- LiAlSe2O8 (space group C2/m): rMS-RPBEl (remark: doubtful: it relaxed to a cell whose proportions differ from the given one's by over 8%) volume 14 A^3/atom
- cubic double perovskite Sr₂AlNbO₆, +1.6% strain applied along the [110] axis: DFT-HSE06 calculated E_g^dir 4.440 eV
- SrClI (space group P3m1): r2SCANh calculated energy band gap 5.3 eV
- SnSi₅N₈ (space group Pm): DD-RSH-CAM calculated energy band gap 5.5 eV
- Ti2GaAl3 (space group Cmmm): TPSS (remark: doubtful: it includes the strain energy of another functional's geometry) formation enthalpy -0.5 eV atom⁻¹
- KTlI2 (space group R3m), +3% uniaxial strain along [11-20]: WC lowest ω_opt(Γ) (< 0 if imaginary) 46.15 cm^-1
- Sr₃CaSiGeO₈ (space group C2): rigid-ion Morse (force field) G_H 27.54 GPa, Hill-averaged Young's modulus 73.00 GPa, Γ-point frequency of the computational cell's topmost phonon branch 889.8 cm^-1, Sr₄SiGeO₈–Ca₄SiGeO₈ mixing energy (F222 endmembers as reference) 7.408 meV per atom, isotropic Poisson ratio (VRH) 0.325, longitudinal wave speed c_L in a polycrystal 5.109 km/s
- HfTiNbZn (space group P4mm): SevenNet-l3i5 (machine-learned potential) elastic stiffness c44 41.60 GPa, isotropic Poisson ratio (VRH) 0.391
- MgY₃N (space group Pmmm): DFT (LDA) formation enthalpy -0.9 eV atom⁻¹
- Pt4S3Se2Te3 (space group P3m1): SCAN+rVV10 formation enthalpy 0.0 eV atom⁻¹
- Li2AuInCl6 (space group R3): DFT-r2SCAN calculated E_g^dir 2.477 eV
- CdMnSe₂ (space group Pmm2): DFT-PBEsol (remark: not the ground state) lowest ω_opt(Γ) (< 0 if imaginary) 29.69 cm^-1
- AlN (space group P63/mmc): DFT-PBEsol volume 8 A^3/atom [measured: AlN (P63mc): volume 10.43 Å³/atom (diffraction)]
- Ag2CoSnS4 (space group I-42m), -1.6% biaxial strain in the (100) plane: r2SCAN+rVV10 net spin moment 0.0 μB/atom
- Sc₃AlN₄ (space group Pm3̄m), ε_biax = +4.5% in the (001) plane: rSCAN volume 11 A^3/atom
- PbSc₂GeO₆ (space group R3): DFT-PBEsol θ_D from the mean sound velocity 446.7 K